Calculated properties

## Ba$_2$YInTe$_5$ [Cmc2$_1$, no. 36]
HSE06, corrected for spin-orbit coupling results
enthalpy of formation: -1.52 eV/atom

## ZrW2O8 [P213]
rVV10 results
enthalpy of formation: -2.62 eV/atom

## Th$_2$S$_3$ [Pnma, no. 62]
optB88-vdW results
enthalpy of formation: -2.12 eV/atom
lab value: formation enthalpy = -262 kcal/mol (298 K)

## B2 RuGa [Pm-3m]
PBE results
cell volume per atom: 13.9 Å³ per atom
lab value: volume = 13.64 Å³/atom (diffraction)

## CdGeP$_2$ chalcopyrite
HSE06 results
high-frequency dielectric constant ε$_∞$: 9.85
lab value: electronic permittivity = 9.85 (chalcopyrite)

## Y3Fe5O12 [Ia-3d]
RPBE results
spin magnetic moment of Fe: 3.63 μB
lab value: ordered moment = 3.75 μB (garnet, for Fe, octahedral (a) site, polarized neutron diffraction)

## Ba$_3$Bi$_2$TeO$_9$ [P$\bar{3}$c1, no. 165]
r2SCAN+rVV10 results
enthalpy of formation: -2.17 eV/atom

## LiBaB$_9$O$_{15}$ [R$\bar{3}$c, no. 167], structure relaxed at the r²SCAN level
G0W0@r2SCAN, plus r2SCAN's shift by spin-orbit coupling results
calculated bandgap: 9.02 eV

## CuFeS2 [I-42d]
PBE+D3 results
remark: D3 may have made this false
longitudinal elastic wave velocity: 4.92 km s⁻¹
transverse sound velocity: 2.13 km s⁻¹
Debye temperature: 277 K
lab value: longitudinal speed of sound = 4.72 km/s (tetragonal chalcopyrite, ceramic, 300 K, ultrasonic 5 MHz transducer), transverse speed of sound = 2.536 km/s (tetragonal chalcopyrite, ceramic, 300 K, ultrasonic 5 MHz transducer), Debye temperature = 294 K (chalcopyrite)

## RbPb$_2$Br$_5$ [I4/mcm, no. 140]
LDA results
length of lattice vector a: 8.212 Å
length of lattice vector c: 13.958 Å
lab value: a = 8.445, c = 14.593 Å (tetragonal (NH4)Pb2Br5 type, 300 K, synchrotron X-ray powder diffraction)

## Heusler Ni$_2$HfAl [Fm$\bar{3}$m, no. 225]
r2SCAN0 results
spin magnetic moment of Ni: 0.00 μB

## AuSe [C2/m, no. 12], r2SCAN+rVV10 optimized structure
RPA results
enthalpy of formation: -0.05 eV/atom
lab value: formation enthalpy = -9.008 kJ/mol